MgFeF4 (magnesium iron fluoride) in #65 (-1.5% [001] uniaxial strain) was studied in B3LYP, where its maximum site-projected spin moment equals 3.732 μB. Within r²SCAN+rVV10, rhombohedral bismuth selenide in #166 is found to have a mean atomic volume of 29.1 Å³ per atom. Experimentally, it has a volume of 28.38 Å³/atom (diffraction). MnRh in Pm-3m was studied in DFT-PBE, where its elastic stiffness constant C12 equals 144.3 GPa, its elastic stiffness constant C44 equals 108.3 GPa and its maximum site-projected spin moment equals 3.472 μB. When MnRh (tetragonal CuAu (L1_0) type, P4/mmm) is measured, the ordered moment is 2.3 μB (for Mn, 77 K, neutron diffraction). Within DFT (r2SCAN), AgAl in Cmmm (at 2.5 GPa) is found to have a mean atomic volume of 16.3 Å³ per atom. When AgAl (R-3m) at ambient pressure is measured, the volume is 17.18 Å³/atom (diffraction). ordered CdS0.5Te0.5 in #156 was studied in DFT-PBEsol, where its formation energy equals -0.45 eV atom⁻¹. Within DFT-PBE, Cs2SnBr2I4 in #44 (-1.6% [001] uniaxial strain) is found to have a mean atomic volume of 45.7 Å³ per atom. Mg3N2O8 in #14 (+1% [001] uniaxial strain) was studied in PBE0@PBE, where its calculated direct band gap equals 7.918 eV. rutile-type CaBr2 in P42/mnm (at 1 GPa) was studied in DFT-PBE, where its conduction-band effective mass equals 0.80 mₑ. Fe2SO4 in #14 was studied in PBE+U, where its formation energy equals -1.58 eV atom⁻¹. Within DFT (r2SCAN), ordered In2S1.5Se1.5 in #155 (under biaxial strain of -1.2% in the (10-10) plane) is found to have a calculated direct band gap of 0.352 eV. PbSiC2 in #115 was studied in DFT (LDA), where its calculated band gap equals 0.96 eV. Within DFT-PBE, LiNbWO6 (lithium niobium tungsten oxide) in #146 is found to have a mean atomic volume of 12.2 Å³ per atom. When LiNbWO6 (P-421m) is measured, the volume is 11.29 Å³/atom (diffraction). Within DFT-PBEsol, BiFeS3 in R3m (at 2 GPa) is found to have a volumetric strain of -3.844 %. Within DFT-PBE, NiAs-type RhBi (constrained to the NiBi lattice) is found to have a mean nearest-neighbor separation of 2.683 Å and a Rh-site bond length averaged over the 8 nearest neighbours of 2.713 Å. YTi2CoH6 in Amm2 was studied in DFT (LDA), where its formation energy equals -0.48 eV atom⁻¹. Within DFT-PBEsol, ordered Sn0.25Si0.75O2 in #5 is found to have a calculated band gap of 3.53 eV. HfZrCN in #1 was studied in DFT (r2SCAN) (remark: doubtful: it includes the strain energy of another functional's geometry), where its formation energy equals -1.38 eV atom⁻¹. Within PET-MAD-S 1.6 (machine-learned potential), Ti6CN5 in #10 is found to have a softest optical mode frequency at q = 0 (negative if unstable) of 179.5 cm-1. CoNiSi4 (cobalt nickel silicide) in #141 (-1.6% [110] uniaxial strain) was studied in DFT-PBE, where its average lateral strain equals 0.498 %. SiO2 in P6222 (+1.5% biaxial strain in the (10-10) plane) was studied in DFT-PBEsol, where its mean atomic volume equals 14.0 Å³ per atom. As measured, unstrained SiO2 (P6222) has a volume of 13.23 Å³/atom (diffraction). Within SevenNet-0 (machine-learned potential), Sn2GeSiO8 in #35 (under biaxial strain of -2.4% in the (010) plane) is found to have a strain energy of 21.72 meV per atom and an average in-plane normal stress (+ tensile, − compressive) of -14.39 GPa. Within PET-MAD-S 1.6 (machine-learned potential), GeYSbS4 in #119 is found to have a softest optical mode frequency at q = 0 (negative if unstable) of -196.8 cm-1. θ-tantalum nitride in #187 (under biaxial strain of +1% in the (0001) plane) was studied in DFT-PBE, where its mean atomic volume equals 11.1 Å³ per atom. As measured, unstrained TaN (P-6m2) has a volume of 10.78 Å³/atom (diffraction). Within optB86b-vdW, ε-ditungsten carbide is found to have a mean atomic volume of 12.5 Å³ per atom. Within DFT-PBE, monoclinic sodium carbonate (under biaxial strain of -2.4% in the (001) plane) is found to have a calculated band gap of 3.89 eV. clinopyroxene CaFeSi2O6 (-1.5% [001] uniaxial strain) was studied in DFT (r2SCAN), where its maximum site-projected spin moment equals 3.678 μB, its strain energy equals 1.264 meV per atom and its applied uniaxial stress (σ > 0 for tension) equals -2.525 GPa. Within rigid-ion Morse (force field), 3R-copper aluminum oxide is found to have a mean atomic volume of 9.8 Å³ per atom. When it is measured, the volume is 10.04 Å³/atom (diffraction). Within PET-OMat-S (machine-learned potential), TiMoSi4 (titanium molybdenum silicide) in #22 (+1.5% [001] uniaxial strain) is found to have a mean atomic volume of 13.9 Å³ per atom. Within DFT-PBEsol, HgSnSeTe in #160 is found to have a formation energy of -0.22 eV atom⁻¹. Within DFT-PBEsol, rutile TiO2 in P42/mnm (+1.2% uniaxial strain along [001]) is found to have a calculated band gap of 1.70 eV. When unstrained TiO2 (rutile, P42/mnm) is measured, the band gap is 3.0 eV (direct). CuMnSbO4 in Pnma was studied in PBE+U, where its magnetization M equals 0.74 μ_B/atom. SnSTe in #156 (external pressure of 6 GPa) was studied in r²SCAN+rVV10, where its electronic density of states near the Fermi level (within about 0.4 eV) equals 0.326 states/eV per atom.